Computed values

PbSnI4 [R-3m] (+1.5% biaxial strain in the (0001) plane) was studied in rev-vdW-DF2, where its cell volume per atom equals 42 Å³ per atom.
Ni₆AuCu₂Sn₃ [Immm] (-1% (100) biaxial strain) was studied in MACE-MPA-0 (machine-learned potential), where its energy relative to the unstrained structure equals 1.995 meV atom⁻¹ and its average of the two in-plane principal stresses (tension taken as positive) equals -2.366 GPa.
Within GGA-PBEsol, LaYO₃ [P3m1] (+1% strain applied along the [0001] axis) is found to have an energy relative to the unstrained structure of 0.409 meV atom⁻¹ and a stress along the uniaxial loading direction (positive for tension) of 1.029 GPa.
Within PBE+D3(BJ), Sb₂Se₃ [Pnma] (-3% strain applied along the [001] axis) is found to have an a of 11.81 angstrom, a unit-cell parameter b of 4.024 angstrom, a c of 10.97 angstrom, a ρ_calc of 6.118 g/cc, an average nearest-neighbor distance ⟨d_NN⟩ of 2.701 angstrom and a min. Se–1NN distance of 2.652 angstrom. Experiment gives Sb2Se3 (Pnma) a = 11.788, b = 3.979, c = 11.635 Å (300 K, powder XRD, on the paper's own axes). Experiment gives unstrained Sb2Se3 (orthorhombic, Pnma) a density of 5.81 g/cm³ (298 K).
An isolated sheet of PtSe₂ (same cell size and shape as PtS₂) was studied in GGA-PBE, where its lowest Γ-point phonon frequency excluding acoustic modes (imaginary reported as negative) equals 172.9 1/cm.
In₂PAs [P3m1] was studied in GGA-PBE, where its cell volume per atom equals 28 Å³ per atom.
scheelite-type NaReO₄ was studied in GGA-PBE, where its conduction-band effective mass equals 3.02 m₀.
HfTaMoC₃ [C2/c] was studied in PET-MAD-S 1.6 (machine-learned potential), where its frequency of the highest optical mode at Γ in the computed cell equals 689.8 1/cm and its energy per atom referenced to the Imm2 atomic arrangement equals 0.622 meV atom⁻¹.